First-principles data

alpha-BiTaO4 by PBE+D3 -> formation energy per atom -2.26 eV per atom
antifluorite Mg2Ge (Fm-3m), on the r2SCAN structure by DD-r²SCANH with spin-orbit coupling -> theoretical direct band gap 1.89 eV; vs lab value: smallest direct gap = 1.64 eV
pyrite-type OsSe2 by PBE -> formation energy per atom -0.17 eV per atom; vs lab value: formation enthalpy = -120.1 kJ/mol (298.15 K)
spinel HgCr2S4 by r²SCANh -> theoretical energy band gap 1.02 eV; vs lab value: optical gap = 1.4 eV (spinel, 298 K)
euclase (BeAlSiO4(OH)) by revTPSS -> compression modulus 146 GPa; vs lab value: bulk modulus = 159 GPa (euclase, single crystal, isothermal, pressure derivative assumed 4, static compression)
BaSrTi2O6 (Fm-3m) by HSE06 -> volume 12.2 Å^3/atom
K3Ta2AsSe11 (Cc), on the r2SCAN+rVV10 structure by r²SCAN+rVV10 with independent particles and HSE06's gap, where absorption reaches 1 per μm (remark: by direct transitions alone, 0.05 eV above the indirect gap) -> theoretical optical energy gap 2.02 eV
BaSn5 (P6/mmm) by r²SCAN0 -> formation energy per atom -0.22 eV per atom
NdVO4 (I41/amd) by r2SCAN -> lattice parameter a 7.360 Å, unit-cell parameter c 6.436 Å; vs lab value: a = 7.331, c = 6.436 Å (powder)
CsTmZnTe3 (Cmcm) by SCAN -> volume 35.8 Å^3/atom; vs lab value: volume = 34.86 Å³/atom (153 K, diffraction)
orthorhombic SmCrO3 by r²SCAN+U -> formation energy per atom -3.20 eV per atom
tetragonal Ni3P by LAK -> μ_spin(Ni) 0.00 Bohr magnetons
Ti3SiC2 (P63/mmc) by optB86b-vdW -> longitudinal sound speed 9.18 km s⁻¹, transverse acoustic velocity 5.63 km s⁻¹, θ_Debye 809 K; vs lab value: longitudinal speed of sound = 9.19 km/s (at room temperature, by resonant ultrasound spectroscopy, on a polycrystal), transverse speed of sound = 5.67 km/s (polycrystal, resonant ultrasound spectroscopy), Debye temperature = 804 K (polycrystal, from elastic constants)
NaOsO3 (Pnma) by vdW-DF-cx -> effective isotropic shear modulus μ 92.1 GPa, E_iso 231 GPa, Poisson's ratio (polycrystalline average) 0.256, second-order elastic constant C11 280 GPa, second-order elastic constant C12 69.7 GPa, second-order elastic constant C13 144 GPa
PbVO3Cl (Pnma) by r²SCANh -> formation energy per atom -2.09 eV per atom
tolbachite (CuCl2) (C2/m) by revPBE+D3 -> formation energy per atom -0.51 eV per atom; vs lab value: formation enthalpy = -52 kcal/mol (298 K)